Ta2C (space group #162) / PET-MAD-S 1.6 (machine-learned potential) / G_VRH: 139.1 GPa / Hill-averaged Young's modulus: 354.5 GPa / C11: 422.6 GPa / C12: 176.9 GPa / C13: 183.0 GPa / C33: 428.4 GPa
rock-salt AlN, (110) surface plane, t_film = 21.5 Å / DFT-LDA / CBM depth below vacuum: 3.52 eV [lab value: AlN (phase not stated): electron affinity 1.9 eV (clean surface, approximate)]
Nb6BC3 (space group #5), neutral V(Nb) (site 4 of 4), 30 atoms per supercell, pure elements as reference / DFT-LDA (remark: doubtful: it includes the strain energy of another functional's geometry) / E_form: 3.61 eV
GaVC2 (space group P63mc), (11-20) surface, 8.2 Å film / DFT-LDA (remark: doubtful: it includes the strain energy of another functional's geometry) / surface energy: 2.19 J m⁻²
HfSnSSe3 (space group #156), As(S), 1 out of 4 / DFT-LDA (remark: doubtful: the moment doesn't fit the electron count, so bands are partly filled on this k-mesh) / net spin magnetic moment per cell: 0.864 μB / maximum local spin moment: 0.096 μB
alpha-cristobalite SiO2 (space group #92), neutral V(O), 24-site supercell / B3LYP / theoretical max. energy gap near E_F: 7.312 eV / theoretical energy separation between the highest filled and lowest empty states: 7.312 eV [lab value: undoped SiO2 (amorphous, fused silica): band gap 9.0 eV (298 K)]
HfTiN (space group #65), Pb(Hf), 25% Pb-doped / DFT-LDA / mean density of states in a window of roughly ±0.4 eV centred on E_F: 0.566 states/eV per atom
B20 RhGe, As(Ge), 1 out of 16 / r2SCAN meta-GGA / unit-cell parameter a: 4.927 angstrom / average distance from the dopant site to its 13 nearest neighbors: 2.872 angstrom / ΔV_atom/V_atom: 1.382 %
Y2Re2AlSb (space group Amm2), (010) surface, 4.2 Å film / r2SCAN meta-GGA / surface energy: 1.57 J m⁻²
TaNbCr4 (space group #216), Ta-site vanadium, 1 out of 4 / DFT (PBEsol) / unit-cell parameter a: 6.834 angstrom / average distance from the dopant site to its 16 nearest neighbors: 2.845 angstrom / ΔV_atom/V_atom: -1.157 %
Tl3AsSe3 (space group #160) / DFT (PBE) / volume per atom: 31.9 Å3/atom [lab value: volume 28.50 Å³/atom (diffraction)]
CaMgSi, slab cut parallel to the (11-20) plane, about 9 Å thick, orientation given in the ordered crystal's axes, with scandium in place of the outermost magnesium / DFT (PBE) / theoretical energy gap: 0.00 eV
Al7As4Sb3 (space group #160), neutral As(Sb) (site 3 of 3), 42 atoms per supercell, pure elements as reference / DFT (PBEsol) / E_form: -0.78 eV
MgGeN2 (space group R-3m), (10-10) surface, 4.3 Å film / PBE+D3 / vacuum work function: 4.80 eV
beta-Si3N4, (0001) surface plane, t_film = 7.3 Å / PW91 / CBM depth below vacuum: 3.98 eV [lab value: Si3N4 (amorphous): electron affinity 2.1 eV]
InAlO3 (space group #161) / DFT (PBEsol) / volume per atom: 10.2 Å3/atom